ZrTi3O8 in C222, orthorhombic | PET-OMAD-S (machine-learned potential) | volume 12.0 Å³/atom
Ti in P6/mmm, -1% biaxial strain in the (0001) plane | MEAM (force field) | volume 17.5 Å³/atom; vs measured: unstrained Ti (P63/mmc): volume = 17.64 Å³/atom (diffraction)
LaIrSi3 in I4mm | AM05 | volume 17.7 Å³/atom; vs measured: volume = 18.04 Å³/atom (diffraction)
germanium carbide in R-3m, rhombohedral, +2% uniaxial strain parallel to [1-100] | GFN1-xTB (tight binding) | volume 13.1 Å³/atom